We ran MS-PBEl on MnSi (Pm-3m, no. 221) and found that its volume is 11 Å³/atom. As measured, MnSi (P213) has a volume of 11.82 Å³/atom (diffraction).

When Cs4BeSb2 (R-3m) is calculated with DFT-HSE06, the volume is 51 Å³/atom.

When coesite (O2Si) (biaxial ε∥ = -1.2%, (100) plane) is calculated with PET-OMAD-S (machine-learned potential), the volume is 11 Å³/atom. Measurements on unstrained O2Si (C2/c) find a volume of 11.39 Å³/atom (diffraction).

We ran MACE-MPA-0 (machine-learned potential) on NbRuAl (Cmcm) and found that its volume is 16 Å³/atom.

We ran DFT-r2SCAN on NiO4W (P2/c, no. 13) (biaxial ε∥ = +0.75%, (010) plane) (remark: not the ground state) and found that its volume is 11 Å³/atom. When unstrained NiO4W (P2/c) is measured, the volume is 10.65 Å³/atom (diffraction).

We ran DFT-r2SCAN on AuCu3 (R-3m, no. 166) and found that its volume is 13 Å³/atom. Measurements on AuCu3 (Pm-3m) find a volume of 13.08 Å³/atom (diffraction).

We ran SevenNet-l3i5 (machine-learned potential) on Cu2PS4 (I-42m, no. 121) and found that its volume is 20 Å³/atom.

When CGe2Si6Sn3 (C2, no. 5) is calculated with DFT-r2SCAN, the volume is 22 Å³/atom.

We ran rVV10 on MoS2 (P-6m2, no. 187) and found that its volume is 20 Å³/atom. In experiments on MoS2 (R3m), the volume is 17.61 Å³/atom (diffraction).

When hexagonal Cl3CsMg (P63/mmc, no. 194) is calculated with DFT-PBEsol, the volume is 28 Å³/atom.

We ran PET-MAD-S 1.6 (machine-learned potential) on CsIrTe2 (P63/mmc, no. 194) and found that its volume is 31 Å³/atom.

We ran PET-OMat-S (machine-learned potential) on HfInNiPt (F-43m, no. 216) and found that its volume is 17 Å³/atom.

When As3PdZr2 (P-4m2, no. 115) is calculated with BEEF-vdW, the volume is 19 Å³/atom.

We ran DFT-r2SCAN on ordered LaRuGe0.5Si0.5 (P4mm, no. 99) (under 4 GPa pressure) and found that its volume is 21 Å³/atom.

We ran DFT-r2SCAN on N6Nb5Ti (P-62m, no. 189) and found that its volume is 10 Å³/atom.

We ran DFT-PBEsol on ordered Mg0.5Zn0.5O (P-4m2, no. 115) and found that its volume is 12 Å³/atom.

When AgHf (P4/nmm, no. 129) is calculated with DFT-r2SCAN, the volume is 19 Å³/atom.

When CsRb3Te2 (P-4m2) is calculated with DFT-PBEsol, the volume is 52 Å³/atom.

When Ag4PdSc (F-43m, no. 216) is calculated with r²SCAN+SOC, the volume is 18 Å³/atom.

When Al2GaSb3 (I-4m2, no. 119) (under 1.5 GPa pressure) is calculated with PBEsol+D3, the volume is 28 Å³/atom.

When MoNiW2 (P4/mmm, no. 123) is calculated with DFT-HSE06, the volume is 14 Å³/atom.

When AlSbSeZn (R3m, no. 160) is calculated with vdW-DF3-opt2, the volume is 26 Å³/atom.

When I5Rb2STa (I4mm, no. 107) is calculated with DFT-PBEsol, the volume is 38 Å³/atom.

When S4Se2Sn2Zr (P3m1, no. 156) (under 2 GPa pressure) is calculated with r²SCAN+D3(BJ), the volume is 23 Å³/atom.

When HfCo2Al (I4/mmm) is calculated with DFT-HSE06 (remark: doubtful), the volume is 15 Å³/atom.

We ran HISS on P4Si3 (Fd-3m, no. 227) and found that its volume is 17 Å³/atom.

When AgScTe2 (P-4m2, no. 115) is calculated with r²SCAN+D3(BJ), the volume is 31 Å³/atom.

When anatase-type O2Sn is calculated with DFT-PBEsol, the volume is 14 Å³/atom. In the lab, O2Sn (P42/mnm) shows a volume of 11.91 Å³/atom (diffraction).

When Cl6MgSrTl2 (R-3, no. 148) is calculated with DFT (LDA), the volume is 26 Å³/atom.

We ran SevenNet-0 (machine-learned potential) on Ga5AlP2As4 (R3) (+1.2% uniaxial strain along [1-100]) and found that its volume is 23 Å³/atom.

When Mg3AlGaSe6 (R3m) (+1.5% uniaxial strain along [1-100]) is calculated with r²SCAN+D3(BJ), the volume is 24 Å³/atom.

We ran HSE06+D3 on ordered BeBr1.5I0.5 (P1, no. 1) and found that its volume is 31 Å³/atom.